Simulation summary

As measured, Ni3Sn (Pm-3m) has a volume of 13.03 Å³/atom (diffraction). Calculations on Cu3Au-type Ni3Sn with PBEsol yield a volume of 12.4 Å³ per atom.

In the lab, YbPdSb (F-43m) shows a volume of 22.58 Å³/atom (diffraction). With HSE06, we obtain for cubic YbPdSb [F-43m] a volume of 24.4 Å³ per atom.

Calculations on orthorhombic In2Ag3Au3Sb2 [Pmm2] (superlattice with 1/1 periodicity) with PET-OMAD-S (machine-learned potential) (remark: doubtful: it relaxed to a cell whose proportions differ from the given one's by over 8%) yield a volume of 20.3 Å³ per atom.

With PET-MAD-S 1.6+D3(BJ) (machine-learned potential), we obtain for tetragonal FrCsPtH2 [I4mm] (superlattice with 3/3 periodicity) a volume of 26.4 Å³ per atom.

With PBEsol, we obtain for Be4IrAl [F-43m] a volume of 9.4 Å³ per atom.

Experimentally, ZrAl3 (I4/mmm) has a volume of 17.34 Å³/atom (diffraction). With PET-OMat-S (machine-learned potential), we obtain for D023 ZrAl3 [I4/mmm] a volume of 17.5 Å³ per atom.

With r2SCAN, we obtain for K2TaNbO6 [R3m] (1 + 1 superlattice) a volume of 12.9 Å³ per atom.

With r2SCAN, we obtain for rhombohedral Cd2Ga2O5 [R3m] a volume of 12.7 Å³ per atom.

With r2SCAN, we obtain for Zn2InGaP2O2 [Pm] (2 + 2 superlattice) a volume of 16.7 Å³ per atom.

With r2SCAN, we obtain for orthorhombic Ti4PdCu [Cmmm] a volume of 15.7 Å³ per atom.

Calculations on tetragonal CaLaSe2 [P4/mmm] with HSE12 yield a volume of 27.3 Å³ per atom.

Calculations on orthorhombic CrFePt6 [Pmma] (superlattice with 2/2 periodicity) with PBEsol yield a volume of 14.4 Å³ per atom.

Calculations on trigonal Sc3Bi2Te [P-3m1] with HSE06 yield a volume of 26.3 Å³ per atom.

With optPBE-vdW, we obtain for orthorhombic MoWBC2 [Imm2] (superlattice with 3/3 periodicity) a volume of 9.5 Å³ per atom.

Calculations on orthorhombic Ta3Ru [Cmcm] with PBEsol yield a volume of 16.4 Å³ per atom.

Calculations on monoclinic Cu2AlGaO4 [P2/m] (superlattice with 1/1 periodicity) with r2SCAN yield a volume of 10.4 Å³ per atom.

When MoPt2 (Immm) is measured, the volume is 14.77 Å³/atom (diffraction). With r2SCAN, we obtain for orthorhombic MoPt2 [Immm] a volume of 15.1 Å³ per atom.

Calculations on orthorhombic ZrScCu4Ag6 [Pmn2_1] (superlattice with 2/2 periodicity) with PBEsol yield a volume of 15.8 Å³ per atom.

In the lab, NbCr2 (Fd-3m) shows a volume of 14.13 Å³/atom (diffraction). Calculations on C15 NbCr2 [Fd-3m] with vdW-DF3-opt1 yield a volume of 13.6 Å³ per atom.

With r2SCAN, we obtain for orthorhombic MgAlGaSe4 [P222] (superlattice with 1/1 periodicity) a volume of 25.3 Å³ per atom.

Calculations on tetragonal Zr4MnFe3 [P4/mmm] with HISS yield a volume of 15.9 Å³ per atom.

With r2SCAN, we obtain for tetragonal PtSiGe [P4/mmm] (superlattice with 2/2 periodicity) a volume of 17.1 Å³ per atom.

With MACE-MPA-0 (machine-learned potential), we obtain for BaAg2Sb2 [I4/mmm] a volume of 28.1 Å³ per atom.

Calculations on In2AsP [Cm] with PET-OMat-S (machine-learned potential) yield a volume of 28.0 Å³ per atom.

With TPSS, we obtain for tetragonal Fe4Ni2AlGa [P-4m2] (superlattice with 1/1 periodicity) a volume of 11.5 Å³ per atom.

In the lab, GaP (F-43m) shows a volume of 20.24 Å³/atom (diffraction). Calculations on wurtzite GaP [P6_3mc] with PBEsol yield a volume of 20.1 Å³ per atom.

With PBEsol, we obtain for tetragonal CrMoB [P4/nbm] (superlattice with 2/2 periodicity) a volume of 10.6 Å³ per atom.

In experiments on LaN (Fm-3m), the volume is 18.30 Å³/atom (diffraction). With r2SCAN, we obtain for rock-salt LaN a volume of 18.6 Å³ per atom.

In the lab, TlAgSe (Pnma) shows a volume of 25.11 Å³/atom (diffraction). Calculations on tetragonal TlAgSe [P4/nmm] with PBEsol yield a volume of 24.3 Å³ per atom.

Calculations on LaAgIn3 [I4mm] with PET-OMAD-S (machine-learned potential) yield a volume of 25.0 Å³ per atom.

With HSE06, we obtain for cubic HfTaCr4 [F-43m] a volume of 13.9 Å³ per atom.

With vdW-DF-cx, we obtain for orthorhombic CoRhIn4 [Pmmm] (superlattice with 2/2 periodicity) a volume of 20.3 Å³ per atom.